| crystal | symmetry | functional | formation energy [eV per atom] | lab value |
|---|---|---|---|---|
| TbGa3 | P6_3/mmc | r²SCAN | -0.6 | - |
| CaHf(BO3)2 | R-3 | HSE | -3.1 | - |
| orthorhombic NbO(PO4) | Pnma | r²SCAN | -2.7 | - |
| In8Ge7O24(CO4) | Pm | r²SCAN | -1.8 | - |
| YCuSb | P-6m2 | r²SCAN | -0.8 | - |
| TaNbAuC | R-3m | r²SCAN | -0.5 | - |
| Zr2Co3Si | R-3m | r²SCAN | -0.5 | - |
| NiAu11Tl5GeAs4P8 | Pm | DFT-LDA | -0.1 | - |
| Mn2PtB2 | Cmmm | r²SCAN | -0.5 | - |
| Sc2MnRh | Fm-3m | r²SCAN | -0.5 | - |
| BaMg2Al2N4 | P4/m | r²SCAN | -1.2 | - |
| zincblende CdS | - | r²SCAN | -0.8 | formation enthalpy = -147.6 kJ/mol, or -0.7651 eV/atom (powder, 298 K, oxide melt drop solution calorimetry) |